Calculated properties

- ordered Cd0.75Zn0.25O (space group P-43m), -1% biaxial strain in the (110) plane: MACE-MPA-0+D3(BJ) (machine-learned potential) V/N 15.2 Å3/atom
- ordered AlP0.6As0.4 (space group R3m): r2SCAN V/N 21.5 Å3/atom
- AlB2-type ScB2 (space group P6/mmm), -1.5% uniaxial strain along [0001]: OFR2 V/N 9.9 Å3/atom [experiment: unstrained ScB2 (P6/mmm): volume 10.08 Å³/atom (diffraction)]
- beryllium zinc sulfide BeZn4S5 (space group I-4m2), +1.2% biaxial strain in the (001) plane: HSE06 V/N 19.0 Å3/atom
- Ti6Al3CN2 (space group Cm): PBEsol V/N 13.1 Å3/atom
- CaPtCN (space group P4/nmm): r2SCAN V/N 13.1 Å3/atom
- Ga5N2As3 (space group R3m), at 9 GPa: HSE06 V/N 16.6 Å3/atom
- Y-In-Ag compound Y3In2Ag (space group P-3m1): PBEsol V/N 24.9 Å3/atom
- SrZrPbO5 (space group P-1): r2SCAN V/N 15.4 Å3/atom
- MgSbS2I (space group C2/m): PBEsol V/N 24.4 Å3/atom
- Al5P2As2Bi (space group R3m), -1.5% biaxial strain in the (0001) plane: PBEsol V/N 22.9 Å3/atom
- Ag-Al compound Ag4Al (space group Immm), at 10 GPa: r2SCAN V/N 15.6 Å3/atom